Simulation summary

## LaYCu2Ga6 (Amm2, No. 38)
BLYP results
density of states within about 0.2 eV of the Fermi level: 0.319 states/eV per atom

## ZnCo3Al2 (P4/mmm, No. 123)
SCAN+rVV10 results
density of states within about 0.2 eV of the Fermi level: 0.301 states/eV per atom

## Al3NPSb (P3m1, No. 156), in the unit cell of Ga3NPSb
DFT-LDA results
remark: doubtful
density of states within about 0.2 eV of the Fermi level: 0.220 states/eV per atom

## YPd6Sb (P4/mmm, No. 123)
DFT (PBEsol) results
density of states within about 0.2 eV of the Fermi level: 0.365 states/eV per atom
shear modulus (Hill average): 52.89 GPa
Young's modulus (Hill average): 143.1 GPa
elastic constant C11: 257.4 GPa
elastic constant C12: 97.49 GPa
elastic constant C13: 130.9 GPa

## Pt (R-3m, No. 166)
LDA (VWN) results
density of states within about 0.2 eV of the Fermi level: 1.851 states/eV per atom
mean Fermi velocity: 3.526 10⁵ m/s

## SrPt2Hg3 (P6/mmm, No. 191), shear strain of +2.25% between the [0001] and [11-20] directions
hybrid DFT (HSE06) results
density of states within about 0.2 eV of the Fermi level: 0.357 states/eV per atom
energy relative to the unstrained cell: 1.322 meV/atom
shear stress: 0.790 GPa

## MoPd4 (R-3m, No. 166)
PBEsol+SOC results
density of states within about 0.2 eV of the Fermi level: 1.307 states/eV per atom

## Ge3Sn6C (R3m), at 6 GPa
GAM results
density of states within about 0.2 eV of the Fermi level: 0.134 states/eV per atom

## MoNbPd4 (Pmmm, No. 47)
optB88-vdW results
density of states within about 0.2 eV of the Fermi level: 0.647 states/eV per atom

## ZrHfZn (I4mm, No. 107), in the unit cell of ZrTiZn
hybrid DFT (HSE06) results
density of states within about 0.2 eV of the Fermi level: 0.584 states/eV per atom
mean Fermi velocity: 4.639 10⁵ m/s

## Mn2AlGe (I4mm, No. 107)
optPBE-vdW results
remark: doubtful: the average over energy may be far from the value at the Fermi level itself, and can even change the other way
density of states within about 0.2 eV of the Fermi level: 0.693 states/eV per atom

## Pt3TeSSe4 (P3m1, No. 156), biaxially strained by +2% in the (0001) plane, cell otherwise fixed
rVV10 results
density of states within about 0.2 eV of the Fermi level: 0.340 states/eV per atom
energy relative to the unstrained cell: 11.04 meV/atom
mean in-plane stress, positive in tension: 3.813 GPa

## NbZrCN (R3m), on the lattice of VZrCN
hybrid DFT (HSE06) results
density of states within about 0.2 eV of the Fermi level: 0.255 states/eV per atom
mean Fermi velocity: 8.430 10⁵ m/s

## ZrRh2Cu (P4/mmm, No. 123)
TM results
density of states within about 0.2 eV of the Fermi level: 0.866 states/eV per atom
mean Fermi velocity: 2.946 10⁵ m/s

## Ti4ZnInN2 (P-6m2, No. 187)
AM05 results
density of states within about 0.2 eV of the Fermi level: 0.480 states/eV per atom

## TaNbWAg3 (Pm, No. 6)
HSE12 results
density of states within about 0.2 eV of the Fermi level: 0.622 states/eV per atom

## MoNiCu2 (P4mm)
DFT (r2SCAN) results
density of states within about 0.2 eV of the Fermi level: 0.663 states/eV per atom
mean Fermi velocity: 3.725 10⁵ m/s

## Ge6SiC (R3m), -0.5% uniaxial strain along [0001]
optB86b-vdW results
density of states within about 0.2 eV of the Fermi level: 0.070 states/eV per atom

## BePbSb2 (I-42d), -1% biaxial strain in the (100) plane
DFT (r2SCAN) results
density of states within about 0.2 eV of the Fermi level: 0.102 states/eV per atom
energy relative to the unstrained cell: 1.406 meV/atom
mean in-plane stress, positive in tension: -0.771 GPa

## Ni3Si (Pm-3m), +2.25% shear strain between [110] and [001]
WC results
density of states within about 0.2 eV of the Fermi level: 0.552 states/eV per atom
mean Fermi velocity: 1.513 10⁵ m/s
energy relative to the unstrained cell: 2.659 meV/atom
shear stress: 3.416 GPa

## IrPtCu6 (P4/mmm)
hybrid DFT (HSE06) results
density of states within about 0.2 eV of the Fermi level: 0.443 states/eV per atom

## Sc4S (R-3m, No. 166)
r²SCAN+SOC results
density of states within about 0.2 eV of the Fermi level: 1.237 states/eV per atom

## SrRu2S4O2 (C2), +1% biaxial strain in the (001) plane
DFT (r2SCAN) results
density of states within about 0.2 eV of the Fermi level: 0.463 states/eV per atom
energy relative to the unstrained cell: 1.945 meV/atom
mean in-plane stress, positive in tension: 1.683 GPa

## V3Mo2 (R-3m, No. 166)
DFT-LDA results
density of states within about 0.2 eV of the Fermi level: 0.786 states/eV per atom

## Pd3TeS2Se3 (P3m1, No. 156)
MGGAC results
density of states within about 0.2 eV of the Fermi level: 0.363 states/eV per atom

## hcp Ni (P6_3/mmc, No. 194), shear strain of +4.5% between the [1-100] and [11-20] directions
r²SCAN+SOC results
density of states within about 0.2 eV of the Fermi level: 1.536 states/eV per atom
largest spin moment on one atom: 0.697 μB
largest orbital moment on one atom, in size: 0.049 μB
measured: unstrained Ni (Fm-3m): ordered moment = 0.6 μB (for Ni, reduced to saturation at 0 K)

## TiTaCuC (R3m, No. 160)
DFT-LDA results
density of states within about 0.2 eV of the Fermi level: 0.532 states/eV per atom
mean Fermi velocity: 2.406 10⁵ m/s

## Ag2Zn (I4/mmm), +1.2% biaxial strain in the (100) plane
LAK results
density of states within about 0.2 eV of the Fermi level: 0.270 states/eV per atom
mean Fermi velocity: 11.97 10⁵ m/s

## Sb3Se2 (R-3m, No. 166), biaxially strained by -1.2% in the (0001) plane
GAM results
density of states within about 0.2 eV of the Fermi level: 0.787 states/eV per atom
energy relative to the unstrained cell: 1.268 meV/atom
mean in-plane stress, positive in tension: -0.563 GPa

## Au4Cu (I4/mmm, No. 139)
r²SCAN+SOC results
density of states within about 0.2 eV of the Fermi level: 0.268 states/eV per atom

## BaZn (Pm-3m, No. 221)
hybrid DFT (HSE06) results
density of states within about 0.2 eV of the Fermi level: 0.710 states/eV per atom
mean Fermi velocity: 6.330 10⁵ m/s

## NbW (P4/nmm, No. 129)
rSCAN results
density of states within about 0.2 eV of the Fermi level: 0.575 states/eV per atom
mean Fermi velocity: 7.513 10⁵ m/s